Simulation summary

Cr2BaO5 in Pmmn | AK13 | largest spin moment on one atom 2.000 μB
pyrochlore indium digermanate, uniaxial [110] strain of +1.2% | r2SCAN | volume 10.6 Å³ per atom [expt.: unstrained In2Ge2O7 (C2/m): volume = 12.73 Å³/atom (300 K, diffraction)]
VMo2HfO8 in C222 | r2SCAN (remark: not the ground state) | density 6.013 g/cm³ | mean distance to the nearest neighbour 1.977 Å | lattice constant a 5.479 Å | lattice constant b 10.06 Å | lattice constant c 5.506 Å | mean distance from the Mo site to its 6 nearest neighbours 2.012 Å
GaInRb2As2O in Cm, P = 3 GPa | HSE06 | calculated band gap 1.89 eV
C32H16O6 in P21/c, P = 1 GPa | PET-OMAD-S+D3(BJ) (machine-learned potential) (remark: without LO-TO splitting) | highest zone-center phonon frequency 3130 cm⁻¹
TiRh in P4/mmm, +3% uniaxial strain along [001] | PBEsol | volume 14.5 Å³ per atom [expt.: unstrained TiRh (P4/mmm): volume = 14.60 Å³/atom (diffraction)]
Si4AsN3O2 in Cc, P1 order with 31% unlike pairs | evGW@r2SCAN | calculated band gap 5.25 eV
VNbI6 in P-31m, uniaxial [11-20] strain of -0.75% | r2SCAN+D3(BJ) | lattice constant c 6.523 Å | density 5.240 g/cm³ | mean distance to the nearest neighbour 2.799 Å | shortest distance from Nb to its first shell of neighbours 2.796 Å | longest distance from Nb to its first shell of neighbours 2.799 Å | mean transverse strain 0.123 %
Al2LuLaO6 in P4/mmm, P = 6 GPa | r2SCAN (remark: doubtful) | hole mass (harmonic mean over directions) 0.860 m_e
SnHgSrBa in F-43m | RPA@r2SCAN | formation energy -0.70 eV per atom
Mo5TiGe2 in P-4m2 | r2SCAN-L | calculated band gap 0.00 eV
SrCa4Ag5 in P4/mmm | PBEsol | formation energy -0.28 eV per atom
Pd3Ni in Cmmm, cell parameters taken from PtPd3 | LDA | net magnetic moment 0.41 μB per atom
Ta2C in I4/mcm, on the lattice of Mn2C | MS1 | density of states within about 0.2 eV of the Fermi level 0.233 states/eV per atom
InHgAsS in R3m | PBEsol | calculated band gap 0.00 eV
Zr2O in P-3m1 | LDA | density of states within about 0.2 eV of the Fermi level 0.334 states/eV per atom | mean Fermi velocity 4.528 10⁵ m/s
C2H2N2S in Pnma | r2SCAN-L | hole mass (harmonic mean over directions) 3.745 m_e
Pt3SSe5 in P31m | HSE06+D3(BJ) | calculated smallest direct gap 0.170 eV
Al2InAs3 in Imm2, uniaxial [001] strain of +1% | r2SCAN | mean electron effective mass 0.10 electron masses
In3GaAl6As6Sb4 in C2, +1% uniaxial strain along [100] | HSE06 | calculated smallest direct gap 1.355 eV | energy relative to the unstrained cell 0.524 meV/atom | uniaxial stress, positive in tension 0.663 GPa
TiCo3Pd5 in Imm2 | SevenNet-l3i5 (machine-learned potential) | formation energy -0.20 eV per atom
YCoAlGa in Cmc21 | HSE06 | formation energy -0.43 eV per atom
ZnFr4P2 in R-3m | PET-MAD-S 1.6 (machine-learned potential) | lowest optical phonon at the zone centre (negative if imaginary) 33.61 cm⁻¹
C6H6Se4 in P21, P = 1 GPa | rVV10 | volume 13.0 Å³ per atom